First-principles data

1. Sc$_3$B$_2$N$_5$ (C2/m): PBE crystal density 3.634 g cm⁻³, nearest-neighbor distance averaged over all atoms 1.866 Å, cell parameter a 10.63 Å, unit cell dimension b 2.892 Å, lattice constant c 7.696 Å, ∠(a, c) of the conventional cell 119.0 °
2. TaVN$_2$ (Imm2): PBE crystal density 10.92 g cm⁻³, nearest-neighbor distance averaged over all atoms 2.143 Å, cell parameter a 2.878 Å, unit cell dimension b 5.556 Å, lattice constant c 4.945 Å, mean bond length between the V site and its 6 nearest neighbours 2.157 Å
3. KAs$_4$O$_6$Br (P6/mmm): PBE crystal density 3.701 g cm⁻³, nearest-neighbor distance averaged over all atoms 2.103 Å, cell parameter a 5.350 Å, lattice constant c 9.314 Å, mean bond length between the Br site and its 24 nearest neighbours 3.792 Å; vs observed: a = 5.257, c = 8.955 Å (X-ray diffraction)
4. hexagonal yttrium disilicide: PBEsol crystal density 4.317 g cm⁻³, nearest-neighbor distance averaged over all atoms 2.585 Å, cell parameter a 4.075 Å, lattice constant c 3.881 Å, mean bond length between the Si site and its 3 nearest neighbours 2.353 Å; vs observed: density 4.265 g/cm³ (hexagonal, X-ray), a = 3.85, c = 4.14 Å (diffraction)
5. MgMnS$_2$ (P-4m2): PBE crystal density 2.711 g cm⁻³, nearest-neighbor distance averaged over all atoms 2.409 Å, cell parameter a 3.959 Å, lattice constant c 5.604 Å, mean bond length between the S site and its 4 nearest neighbours 2.425 Å
6. Sb$_2$Sc$_5$N$_7$ (I-4m2): PBEsol crystal density 4.399 g cm⁻³, nearest-neighbor distance averaged over all atoms 2.133 Å, cell parameter a 3.610 Å, lattice constant c 32.80 Å, mean bond length between the Sb site and its 4 nearest neighbours 2.252 Å
7. TlGaPAs (Pmm2): PBE crystal density 6.070 g cm⁻³, nearest-neighbor distance averaged over all atoms 2.506 Å, cell parameter a 4.145 Å, unit cell dimension b 4.188 Å, lattice constant c 5.988 Å, mean bond length between the Ga site and its 4 nearest neighbours 2.475 Å
8. PbSi$_7$ (R3m): PBEsol crystal density 3.817 g cm⁻³, nearest-neighbor distance averaged over all atoms 2.380 Å, cell parameter a 3.942 Å, lattice constant c 39.16 Å, mean bond length between the Pb site and its 4 nearest neighbours 2.587 Å
9. BiMnO3 (P4mm): rev-vdW-DF2 crystal density 8.170 g cm⁻³, nearest-neighbor distance averaged over all atoms 2.016 Å, cell parameter a 3.689 Å, lattice constant c 4.659 Å, mean bond length between the Mn site and its 5 nearest neighbours 1.922 Å; vs observed: BiMnO3 (perovskite): density 8.43 g/cm³ (from unit-cell volume)
10. ordered In$_{0.5}$Al$_{0.5}$P (Pmc2$_1$): PBEsol crystal density 3.720 g cm⁻³, nearest-neighbor distance averaged over all atoms 2.408 Å, cell parameter a 3.995 Å, unit cell dimension b 6.925 Å, lattice constant c 6.575 Å, mean bond length between the P site and its 4 nearest neighbours 2.456 Å
11. InSb (Cmcm): PBE crystal density 6.694 g cm⁻³, nearest-neighbor distance averaged over all atoms 3.003 Å, cell parameter a 6.102 Å, unit cell dimension b 6.255 Å, lattice constant c 18.45 Å, minimum nearest-neighbour distance for In 3.051 Å; vs observed: InSb (zinc blende, F-43m): density 5.74 g/cm³ (solid at melting point)
12. lithium auride (LiAu) (R-3m): PBEsol crystal density 11.03 g cm⁻³, nearest-neighbor distance averaged over all atoms 2.707 Å, cell parameter a 2.880 Å, lattice constant c 12.82 Å, minimum nearest-neighbour distance for Au 2.707 Å
13. LiBiSe$_3$ (R-3c): PBEsol crystal density 6.251 g cm⁻³, nearest-neighbor distance averaged over all atoms 2.529 Å, cell parameter a 7.702 Å, lattice constant c 14.05 Å, mean bond length between the Se site and its 3 nearest neighbours 2.735 Å
14. Ge2Sn2S3Te (Pmmm): PBE crystal density 5.164 g cm⁻³, nearest-neighbor distance averaged over all atoms 2.840 Å, cell parameter a 4.068 Å, unit cell dimension b 5.896 Å, lattice constant c 8.130 Å, mean bond length between the Ge site and its 6 nearest neighbours 2.903 Å
15. Th$_2$Sb$_2$SeO (P2$_1$/m), P = 3 GPa: r2SCAN crystal density 8.962 g cm⁻³, nearest-neighbor distance averaged over all atoms 2.604 Å, mean bond length between the O site and its 5 nearest neighbours 2.681 Å
16. Pb$_4$Sb$_2$O (I4/mmm): PBE crystal density 8.874 g cm⁻³, nearest-neighbor distance averaged over all atoms 2.769 Å, cell parameter a 4.949 Å, lattice constant c 16.63 Å, first-shell ⟨d⟩ at the Pb site 2.577 Å